First-principles data

crystal & space group & system & functional & remark & highest optical phonon frequency at Γ [cm^-1] & observed \\
\hline
CaBGeH & P3m1 & - & PET-OMAD-S (machine-learned potential) & without LO-TO splitting & 2022 & - \\
SrMg2N2 & P-3m1 & uniaxially strained by +0.8% along [11-20] & DFT (PBEsol) & without LO-TO splitting & 486 & - \\
Cs2NaBiCl6 & Fm-3m & - & DFT (PBEsol) & without LO-TO splitting & 277 & Cs2NaBiCl6 (Fm-3m): highest zone-centre phonon = 286 cm⁻¹ (film, Raman) \\
rock salt LaP & Fm-3m & pressure: 8 GPa & PBE+rVV10L & without LO-TO splitting & 196 & - \\
KF & Fm-3m & at 15 GPa & rSCAN & without LO-TO splitting & 323 & KF (Fm-3m) at ambient pressure: highest zone-centre phonon = 185.8 cm⁻¹ \\
cubic ReO3 & Pm-3m & at 15 GPa & SevenNet-0 (machine-learned potential) & without LO-TO splitting & 707 & - \\
ScGaAl2N4 & P-42m & - & DFT (PBEsol) & without LO-TO splitting & 699 & - \\
BPSe4 & I-4 & - & DFT (PBEsol) & without LO-TO splitting & 604 & - \\